ordered Na0.75Li0.25Br (P-43m) was studied in DFT-PBE, where its VRH shear modulus G equals 3.48 GPa, its aggregate Young's modulus Y (VRH) equals 9.69 GPa, its C11 equals 17.48 GPa, its C12 equals 13.83 GPa and its C44 equals 5.34 GPa.

MgMoN2 (P63/mmc) was studied in DFT (LDA), where its cell volume per atom equals 9.5 Å3/atom. Experimentally, MgMoN2 (P63/mmc) has a volume of 9.68 Å³/atom (298 K, diffraction).

MgCuSe2 (P-6m2) was studied in PBE+D3(BJ), where its cell volume per atom equals 22.7 Å3/atom.

TiSnMn2O6 (R3) was studied in DFT (LDA) (remark: doubtful: it includes the strain energy of another functional's geometry), where its formation energy from the elements equals -2.30 eV/atom.